Formula & Symmetry & Case & Theory & Calculated band gap [eV] & measured \\
\hline
TaCl$_5$ & C2/m, monoclinic & - & HSE06, corrected for spin-orbit coupling & 4.09 & - \\
Fe3Al2Si4 & Cmcm & - & DFT (LDA) & 0.00 & - \\
K2Si4O9 & P63/m & - & RPBE & 4.61 & - \\
hübnerite (manganese tungstate) & - & - & r²SCAN, corrected for spin-orbit coupling & 1.86 & - \\
α-MgH$_2$ & P4$_2$/mnm, tetragonal & structure relaxed at the r²SCAN level & DFT-HSE06 & 4.85 & - \\
In(OH)3 & R-3 & on the r2SCAN structure & PBE0 & 5.37 & In(OH)3 (Im-3): band gap = 5.17 eV \\
Cs$_2$Hg$_6$S$_7$ & P4$_2$nm, tetragonal & - & B3LYP & 1.56 & band gap = 1.61 eV \\
rock-salt RbF & - & structure relaxed at the r²SCAN level & DFT-HSE06 & 7.64 & band gap = 10.3 eV (rock salt, mostly low-temperature values) \\
Sn$_2$P$_2$Se$_6$ & P2$_1$/c, monoclinic & - & PBE0 & 2.58 & band gap = 1.73 eV (single crystal) \\
gillespite I (BaFeSi$_4$O$_{10}$) & - & - & BEEF-vdW & 1.39 & - \\
beta-Ba$_2$TiO$_4$ & - & - & r²SCAN0 & 6.86 & - \\
Ti$_3$O$_5$(OH)$_2$ & C2/m, monoclinic & - & optB88-vdW & 3.09 & Ti3O5(OH)2 (layered trititanate, C2/m): band gap = 3.65 eV (nanostructure, UV-vis diffuse reflectance) \\
ScF3 & Pm-3m & - & PBE0 & 9.58 & - \\
orthorhombic Al$_2$W$_3$O$_{12}$ & - & - & DFT-PBE & 4.46 & - \\
LiF & - & - & B3LYP & 11.73 & band gap = 13.6 eV (direct, at zone centre) \\
LiCu$_3$TiS$_4$ & P$\bar{4}$3m, cubic & - & HSE06+D3 & 2.58 & band gap = 2.23 eV (powder, diffuse reflectance) \\